{"compound": "rhombohedral CdCuPdLa", "space_group": "R3m, no. 160", "system": "on the lattice of LaPdCuZn", "method": "HSE06", "calculated band gap [eV]": 0.0}
{"compound": "alpha-silver gallate", "system": "+1.5% biaxial strain in the (0001) plane", "method": "HSE06", "calculated band gap [eV]": 2.0, "experiment": "unstrained AgGaO2 (R-3m): optical gap = 2.4 eV (powder, optical onset)"}
{"compound": "monoclinic Hf3Si3N8", "space_group": "C2, no. 5", "system": "+0.5% biaxial strain in the (001) plane", "method": "r2SCAN", "calculated band gap [eV]": 2.3}
{"compound": "monoclinic W6TaTi2", "space_group": "C2/m, no. 12", "method": "HSE12", "calculated band gap [eV]": 0.0}
{"compound": "orthorhombic USSe", "space_group": "Pnma, no. 62", "system": "+1.5% uniaxial strain along [100], other dimensions held", "method": "PBEsol+SOC", "calculated band gap [eV]": 0.0}
{"compound": "ScAuSn", "space_group": "P-62m", "method": "r²SCAN+SOC", "calculated band gap [eV]": 0.0}
{"compound": "trigonal Mo2W2S5Te3", "space_group": "P3m1, no. 156", "system": "-1.6% uniaxial strain along [11-20]", "method": "HSE06+D3(BJ)", "calculated band gap [eV]": 0.5}
{"compound": "tetragonal Mg2SnCa2Se5", "space_group": "I4mm, no. 107", "system": "on the lattice of Pb2SnMg2Se5", "method": "HSE06", "calculated band gap [eV]": 0.8}
{"compound": "Zn2Si2P3Sb", "space_group": "C2", "system": "on the lattice of Zn2Si2As3Sb", "method": "HSE06", "calculated band gap [eV]": 1.6}
{"compound": "hexagonal CoZr2Si3", "space_group": "P6_3/mmc, no. 194", "method": "HSE06", "calculated band gap [eV]": 0.0}
{"compound": "monoclinic Cd4Se3Te", "space_group": "Cm, no. 8", "system": "+2.4% biaxial strain in the (100) plane", "method": "PBEsol", "calculated band gap [eV]": 0.3}
{"compound": "Ca2AgAuAs2", "space_group": "Pmmn", "method": "r2SCAN", "calculated band gap [eV]": 0.0}
{"compound": "A-type Y2O3", "space_group": "P-3m1", "method": "r2SCAN", "calculated band gap [eV]": 4.7, "experiment": "Y2O3 (Ia-3): band gap = 5.6 eV (approximate value)"}
{"compound": "Cs2SrZn2S4", "space_group": "C2/m", "method": "HSE06", "calculated band gap [eV]": 3.6}
{"compound": "tetragonal Sc2Sr2O5", "space_group": "P4/mmm, no. 123", "system": "-1.5% biaxial strain in the (100) plane", "method": "HSE06", "calculated band gap [eV]": 3.6}
{"compound": "Ca3GeSe4", "space_group": "P4/mmm", "method": "r2SCAN", "calculated band gap [eV]": 1.1}
{"compound": "monoclinic C6H8Cl2N2Pd", "space_group": "P2/c, no. 13", "system": "+1% biaxial strain in the (010) plane", "method": "r²SCAN+rVV10", "calculated band gap [eV]": 1.6}
{"compound": "hexagonal AgCuBa2Sb2", "space_group": "P-6m2, no. 187", "system": "+2% uniaxial strain along [11-20]", "method": "HSE06", "calculated band gap [eV]": 0.4}
{"compound": "tetragonal Ta2AlScO8", "space_group": "I-4, no. 82", "method": "PBEsol", "calculated band gap [eV]": 3.5}
{"compound": "trigonal HfSnS3Te", "space_group": "P3m1, no. 156", "system": "on the lattice of SnPtS3Te", "method": "HSE06", "calculated band gap [eV]": 0.0}
{"compound": "tetragonal Pb2TiLiO6", "space_group": "I4/m, no. 87", "method": "rMS-RPBEl", "calculated band gap [eV]": 0.0}
{"compound": "orthorhombic Ir4Nb3HfCa2", "space_group": "C222, no. 21", "system": "at 6 GPa", "method": "LDA", "calculated band gap [eV]": 0.0}
{"compound": "monoclinic GaZnAgSe3", "space_group": "Cm, no. 8", "method": "AM05", "remark": "doubtful: the gap is so narrow that the bands may be crossed or inverted", "calculated band gap [eV]": 0.0}
{"compound": "triclinic C10H8N2S", "space_group": "P-1, no. 2", "system": "at 3 GPa", "method": "rVV10", "calculated band gap [eV]": 2.7}
{"compound": "trigonal Ge2HgS2Te", "space_group": "P-3m1, no. 164", "system": "at 4.5 GPa", "method": "TM", "calculated band gap [eV]": 0.0}
{"compound": "tetragonal AlCo4Ni3", "space_group": "P4/mmm, no. 123", "method": "rev-vdW-DF2+SOC", "calculated band gap [eV]": 0.0}
{"compound": "Fe7Cr6", "space_group": "R-3m", "system": "+2% biaxial strain in the (0001) plane", "method": "PBEsol+DMFT", "calculated band gap [eV]": 0.0}
{"compound": "Li8Ga", "space_group": "I4/mmm", "method": "LDA", "calculated band gap [eV]": 0.0}
{"compound": "InAl5As3Bi3", "space_group": "P3m1", "system": "on the lattice of InAl5As3Sb3", "method": "HSE06", "calculated band gap [eV]": 0.4}
{"compound": "orthorhombic C4H11NO2S", "space_group": "Pmn2_1, no. 31", "system": "+3.38% shear strain between [100] and [001]", "method": "HSE06+D3", "calculated band gap [eV]": 7.8}
{"compound": "BaSrPb4O6", "space_group": "Amm2", "method": "PBEsol+D3", "calculated band gap [eV]": 1.4}
{"compound": "monoclinic MgSiAsP", "space_group": "Cc, no. 9", "system": "P1 order with 67% unlike pairs", "method": "evGW@r²SCAN", "calculated band gap [eV]": 1.9}